Calculated properties

| Compound | Symmetry | System | Functional | Remark | Result | experiment |
|---|---|---|---|---|---|---|
| In2Al3As5 | R3m | - | r2SCAN+D3(BJ) | - | hole eff. mass (directional harmonic avg.) 0.207 m0 | - |
| spinel CdCr2S4 | - | +2.25% biaxial strain parallel to (001) | DFT (r2SCAN) | doubtful | hole eff. mass (directional harmonic avg.) 2.508 m0 | - |
| PbZrO3 | Amm2 | - | DFT-PBE | - | hole eff. mass (directional harmonic avg.) 0.623 m0 | - |
| SrMgF4 | R-3m | - | DFT-PBE | - | hole eff. mass (directional harmonic avg.) 3.285 m0; C11 69.33 GPa; C12 75.22 GPa; C13 55.04 GPa; C33 112.0 GPa | - |
| Cu2ScAlO4 | C2/m | +1% axial strain in the [010] direction | DFT-PBEsol | doubtful | hole eff. mass (directional harmonic avg.) 5.006 m0 | - |
| InAlPAs | Pm | +1.5% axial strain in the [010] direction | DFT-PBEsol | - | hole eff. mass (directional harmonic avg.) 0.231 m0; E(ε) − E(0) 1.472 meV/atom; σ (uniaxial, tension positive) 1.378 GPa | - |
| In2GeSiO7 | Cm | +1.5% axial strain in the [100] direction | DFT (r2SCAN) | doubtful | hole eff. mass (directional harmonic avg.) 2.250 m0 | - |
| Mg2Zn3O5 | Imm2 | under biaxial strain of +1% in the (001) plane, other dimensions fixed | DFT (r2SCAN) | - | hole eff. mass (directional harmonic avg.) 1.272 m0; E(ε) − E(0) 2.077 meV/atom; mean in-plane stress σ∥ (positive = tensile) 2.817 GPa | - |
| CdMg4SSe4 | Imm2 | - | DFT-PBEsol | - | hole eff. mass (directional harmonic avg.) 0.517 m0; VRH shear modulus G 15.48 GPa; polycrystalline Young's modulus (Hill) 42.10 GPa; VRH Poisson's ratio 0.360; longitudinal sound velocity vl (polycrystalline) 4.438 km/s | - |
| Ge2BiAsTe5 | P3m1 | - | DFT (LDA) | doubtful: the gap is so narrow that the bands may be inverted | hole eff. mass (directional harmonic avg.) 0.054 m0 | - |
| Sn2GeSiO8 | Cmm2 | - | DFT (LDA) | - | hole eff. mass (directional harmonic avg.) 1.478 m0 | - |
| w-BN | P63mc | - | WC | - | hole eff. mass (directional harmonic avg.) 0.697 m0 | - |
| Al4PAs3 | Pmm2 | +3% biaxial strain parallel to (001) | DFT (LDA) | - | hole eff. mass (directional harmonic avg.) 0.232 m0 | - |
| alpha-cristobalite SiO2 | - | - | DFT-PBE | - | hole eff. mass (directional harmonic avg.) 1.753 m0; VRH shear modulus G 41.26 GPa; polycrystalline Young's modulus (Hill) 64.22 GPa; C11 57.85 GPa; C12 1.67 GPa; C13 -6.82 GPa | shear modulus 39.1 GPa (low cristobalite), Young's modulus 65.2 GPa (low cristobalite), C11 59.4 GPa (single crystal, Brillouin scattering), C12 3.8 GPa (Brillouin scattering), C13 -4.4 GPa (Brillouin scattering) |
| CuGaW2O8 | P2 | - | DFT-PBEsol | - | hole eff. mass (directional harmonic avg.) 3.147 m0 | - |
| YScGa4N6 | Cm | +2.4% biaxial strain parallel to (001) | rev-vdW-DF2 | - | hole eff. mass (directional harmonic avg.) 1.524 m0 | - |
| SnF4 | I4/mmm | +1.6% biaxial strain parallel to (001) | rev-vdW-DF2 | doubtful | hole eff. mass (directional harmonic avg.) 3.350 m0 | - |
| SrBi2Ta2O9 | I4/mmm | at 2 GPa | DFT (r2SCAN) | - | hole eff. mass (directional harmonic avg.) 1.577 m0 | - |
| Ge2ZrTiO6 | R3m | - | DFT-PBEsol | - | hole eff. mass (directional harmonic avg.) 1.394 m0; energy per atom referenced to the Pmm2 structure -111.2 meV/atom | - |
| Pb2ZrSnO6 | I4mm | - | DFT-PBE | - | hole eff. mass (directional harmonic avg.) 0.623 m0 | - |
| MoO3 | - | sheet, in-plane εxx = εyy = +3% | DFT (LDA) | - | hole eff. mass (directional harmonic avg.) 1.273 m0 | - |
| hexagonal CdS | - | - | DFT-PBE | - | hole eff. mass (directional harmonic avg.) 0.331 m0 | hole mass 0.8 m_e (300 K) |
| Pb3ZrTi2O9 | P4mm | - | DFT-PBE | - | hole eff. mass (directional harmonic avg.) 0.625 m0; VRH shear modulus G 31.49 GPa; polycrystalline Young's modulus (Hill) 80.14 GPa; C11 174.3 GPa; C12 76.69 GPa | - |
| InGaO3 | C2/m | at 8 GPa | DFT-PBEsol | doubtful | hole eff. mass (directional harmonic avg.) 2.217 m0 | - |
| Cs2MgAsI | Ima2 | - | DFT (LDA) | doubtful | hole eff. mass (directional harmonic avg.) 1.478 m0 | - |
| Mg3SiGe2N6 | P31c | - | DFT-PBEsol | - | hole eff. mass (directional harmonic avg.) 0.884 m0; configurational energy relative to the ordered P31m structure containing 67% unlike pairs 2.249 meV/atom | - |
| γ-InSe | R3m | +0.8% axial strain in the [11-20] direction | PBE+D3(BJ) | doubtful: the gap is so narrow that the bands may be inverted | hole eff. mass (directional harmonic avg.) 0.087 m0 | unstrained InSe (3-layer polytype, R3m): hole mass 0.73 m_e (in the basal plane, photoluminescence of acceptor levels) |
| BrF3 | Cmc21 | - | r2SCAN+D3(BJ) | - | hole eff. mass (directional harmonic avg.) 2.090 m0 | - |
| 2H-ZnS | - | - | TPSS | - | hole eff. mass (directional harmonic avg.) 0.480 m0 | hole mass 0.49 m_e (in the basal plane, top) |
| Sc4AlN5 | C2/m | under biaxial strain of +3% in the (010) plane, other dimensions fixed | DFT-PBE | - | hole eff. mass (directional harmonic avg.) 0.406 m0; E(ε) − E(0) 28.54 meV/atom; mean in-plane stress σ∥ (positive = tensile) 13.25 GPa | - |
| HgZnSiSe4 | I-4 | - | MS2 | - | hole eff. mass (directional harmonic avg.) 0.810 m0 | - |
| Sc2AlN3 | Immm | +0.5% biaxial strain parallel to (001) | DFT (r2SCAN) | - | hole eff. mass (directional harmonic avg.) 0.417 m0; E(ε) − E(0) 0.844 meV/atom; mean in-plane stress σ∥ (positive = tensile) 2.572 GPa | - |